DFT results

crystal, symmetry, case, theory, remark, result, expt.
tetragonal Al₂BaTe₄(101) surface, P4/nbm, 10.5 Å film, WC, "doubtful: the cells may differ in a second way, such as a distortion that only some of them made, so their differences needn't come from the stated change", ionization potential 5.0 eV, -
tetragonal SnCd₃S₄, P4/mmm, "Sb_S defect (next to 5 Cd and 1 Sn), 1 in 16", r2SCAN meta-GGA, -, substitution energy 1.9 eV, -
B1 calcium polonide, -, -, HSE06 hybrid DFT, -, calculated band gap 2.1 eV, -
L12 SnPt₃(111) surface, -, 6.9 Å film, r2SCAN meta-GGA, -, mean distance to the nearest neighbour 2.799 Å; distance between the film's outermost nuclei 4.944 Å; shortest distance between two atoms 2.784 Å, -
CsPdCl3, Ibam, -, HSE06 hybrid DFT, -, volume 34 Å³ per atom, -
NiPt₃W, -, "(010)-oriented slab, about 14 Å thick (on the ordered crystal's own axes), with Ir for the outermost Pt", HSE06 hybrid DFT, -, work function 5.0 eV, -
monoclinic SnPb₅S₆, P2/m, -, r2SCAN-L, doubtful: it includes the strain energy of another functional's geometry, energy of formation -0.7 eV per atom, -
SrFeO6I, P312, "(11-20) surface, 5.2 Å film", r2SCAN+rVV10, not the ground state, net moment 0.3 μB per atom, -
Zr8Cu, I4/mmm, "(100) surface, 18.9 Å film", DFT (PBEsol), -, density of states within about 0.2 eV of the Fermi level 1.290 states/eV per atom, -
Mg2Y3In, P4/mmm, "(110) surface, 5.3 Å film", r2SCAN meta-GGA, -, work function 3.6 eV, -
tetragonal Pd₂La₂Mg, P4/mbm, "Heᵢ⁰ defect, 30-atom cell", SG4, -, density of states within about 0.4 eV of the Fermi level 0.681 states/eV per atom, -
cubic TaTlRa₂O₆, Fm3̄m, -, HSE12s, -, calculated band gap 4.0 eV, -
CdS, R3m, "neutral H interstitial, 24-atom cell", DFT-LDA, doubtful, net spin moment of the cell 0.000 μB; largest spin moment on one atom 0.000 μB, -
monoclinic Co₄MoTa, C2/m, "Mo_Co⁰ defect (site 1 of 3), 36-atom cell, from the pure elements", r2SCAN+rVV10, doubtful: it includes the strain energy of another functional's geometry, defect formation energy 0.5 eV, -
tetragonal Zn₅Cu₄Rh(101) surface, P4/mmm, 8.7 Å film, HSEsol, -, calculated band gap 0.0 eV, -
Sr2Rh5Sb4, Fmmm, "Sn substituting for Sb, 1 in 12", SevenNet-0 (machine-learned potential), -, substitution energy -0.1 eV, -
rhombohedral Ga₂SeS, R3m, "ultrathin sheet, 2 layers", rev-vdW-DF2, -, hole mass (harmonic mean over directions) 2.897 m_e, -
Hf2CSb, P63/mmc, "neutral C vacancy, 32-atom cell, from the pure elements", rev-vdW-DF2, doubtful: it includes the strain energy of another functional's geometry, defect formation energy 3.2 eV, -
Zr3RhGa5, P31m, "neutral Zr vacancy, 27-atom cell", r2SCAN+SOC, -, density of states within about 0.4 eV of the Fermi level 0.326 states/eV per atom, -
chalcopyrite CuBS₂, -, "Co_Cu defect, 1 in 8", r2SCAN meta-GGA, "doubtful: the run may have ended in a false, metastable or unconverged electronic or spin state", substitution energy 0.8 eV, -
rhombohedral ScKSe₂(112̄0) surface, R3̄m, 3.9 Å film, DFT-LDA, -, calculated band gap 2.2 eV, -
tetragonal caesium superoxide, -, -, CHGNet 0.3.0 (machine-learned potential), -, volume 26 Å³ per atom, volume = 24.55 Å³/atom (diffraction)
TiMo2, -, "(110) film, about 11 Å thick, with Al for the outermost Ti", optB88-vdW, -, density of states within about 0.2 eV of the Fermi level 0.865 states/eV per atom, -
tetragonal Co₄LaCaP₄(101) surface, P4/mmm, 3.5 Å film, r2SCAN meta-GGA, -, surface energy 1.3 J/m², -
Sr2AuGa4Ge3, P-4m2, "Hg substituting for Au, 1 in 4", DFT (PBEsol), -, substitution energy 0.5 eV, -
orthorhombic Zn₃AuSr₂, Fmmm, "Cd_Zn defect (site 2 of 2), 1 in 18", DFT (PBEsol), -, density of states within about 0.4 eV of the Fermi level 0.612 states/eV per atom, -
orthorhombic AlGa₃P₂Sb₂, Cmm2, "B_Ga defect (site 2 of 2), 1 in 12", N12, doubtful: it includes the strain energy of another functional's geometry, substitution energy 1.4 eV, -
orthorhombic BiSc₅, Cmmm, -, DFT (PBEsol), -, density of states within about 0.2 eV of the Fermi level 1.557 states/eV per atom; shear modulus (Hill average) 29.56 GPa; Young's modulus (Hill average) 76.44 GPa; Poisson's ratio (Hill average) 0.293; longitudinal speed of sound in a polycrystal 4.422 km/s; transverse speed of sound in a polycrystal 2.392 km/s, -
tetragonal Pt₄Co₅, I4/mmm, -, MACE-MPA-0 (machine-learned potential), -, bulk modulus 233 GPa, -
monoclinic AlIn₃Sc₂N₆, Cm, -, r2SCAN meta-GGA, -, lattice constant a 16.61 Å; lattice constant b 3.197 Å; lattice constant c 5.544 Å, -
hexagonal Cu₂AuY₃Mg₃, P6̄2m, -, PET-OMAD-S (machine-learned potential), -, shear modulus (Hill average) 20.98 GPa; Young's modulus (Hill average) 56.65 GPa; elastic constant C11 87.67 GPa; elastic constant C12 48.55 GPa; elastic constant C13 55.03 GPa; elastic constant C33 74.91 GPa, -
monoclinic Ge₂N₂O, Cm, -, r2SCAN meta-GGA, -, lattice constant a 5.775 Å; lattice constant b 9.330 Å; lattice constant c 5.124 Å, -